First-principles data

| formula | space group | system | theory | remark | result | observed |
|---|---|---|---|---|---|---|
| 6H-SiC | P63mc | - | DD-RSH-CAM | - | calculated Eg (direct) 4.383 eV | SiC (cubic, F-43m): smallest direct gap = 6.0 eV (300 K) |
| Ge2TeSe4S2 | C2 | - | HSE | doubtful | calculated Eg (direct) 1.176 eV | - |
| SnGeSi6 | Pmm2 | at 2 GPa | r²SCAN | - | calculated Eg (direct) 0.471 eV | - |
| beta-cristobalite SiO2 | I-42d | - | LMBJ | - | calculated Eg (direct) 9.498 eV | SiO2 (P42/mnm): optical gap = 8.75 eV (single crystal, 290 K, optical absorption threshold) |
| Zn5MgO6 | P3m1 | - | GGA-PBEsol | - | calculated Eg (direct) 0.953 eV | - |
| Mg3CdO4 | Pmmm | +1.5% uniaxial strain along [100], other dimensions held | HSE | - | calculated Eg (direct) 4.342 eV; strain energy Es 2.124 meV/atom; uniaxial stress (tension positive) 4.306 GPa | - |
| PtZrHfSe6 | P3m1 | -1% biaxial strain in the (0001) plane | r2SCAN+SOC | - | calculated Eg (direct) 1.084 eV | - |
| BiCoZr | F-43m | -2% uniaxial strain along [110] | AM05 | - | calculated Eg (direct) 1.653 eV | - |